First-principles data

crystal	symmetry	theory	result	lab value
LaRu2Si2	I4/mmm	PBEsol, Reuss's bound at 300 K	PBEsol Reuss bulk modulus KR at 300 K 127 GPa	-
Au2SrNa	No. 225	PBEsol	ρ 8.70 g/cc; electronic density of states at the Fermi level N(EF) 0.31 per eV per atom	-
Nb2InC MAX phase	P63/mmc	r2SCAN	ρ 8.21 g/cc; energy relative to the most stable decomposition products -59 meV/atom; atomisation energy per atom 6.24 eV/atom; electronic density of states at the Fermi level N(EF) 0.42 per eV per atom	density 8.3 g/cm³
rhombohedral antimony triiodide	-	r²SCAN+rVV10	static dielectric constant κ 16.7	static permittivity 9.1 (at 375 MHz)
InMg5	No. 155	r2SCAN	average volume per atom 22.5 Å^3/atom	-
barium magnesium carbonate (BaMg(CO3)2)	No. 148	PBEsol	average volume per atom 12.1 Å^3/atom	BaMg(CO3)2 (R32): volume 12.21 Å³/atom (diffraction)
CdSrSiS4	No. 40	HSE06	calculated band gap Eg 3.81 eV	band gap 3.61 eV (orthorhombic layered, powder, UV-vis-NIR diffuse reflectance)
AcHO	No. 166	HSE06	calculated band gap Eg 4.41 eV	-
SrGeB2O6	No. 1	r2SCAN	frequency shift per unit pressure of the highest Gamma-point phonon -10.45 cm⁻¹ per GPa; mode Grüneisen parameter γi for the highest zone-centre optical mode -0.48; ∂ω/∂P (highest-energy Raman-active phonon) -10.45 cm⁻¹ per GPa; bulk modulus under hydrostatic pressure 50 GPa; highest Γ-point phonon frequency without LO–TO splitting 1081 1/cm	-
SnAgPdLu	No. 216	r2SCAN	ρ 10.89 g/cc; energy relative to the most stable decomposition products 87 meV/atom; atomisation energy per atom 4.24 eV/atom; electronic density of states at the Fermi level N(EF) 0.30 per eV per atom	-
cesium titanium trichloride (CsTiCl3)	No. 187	PBE	E_f -1.75 eV/atom	CsTiCl3 (P63/mmc): formation enthalpy -245.7 kcal/mol
FeLi4O5	No. 87	r2SCAN	magnetic moment per atom 0.44 μB per atom	-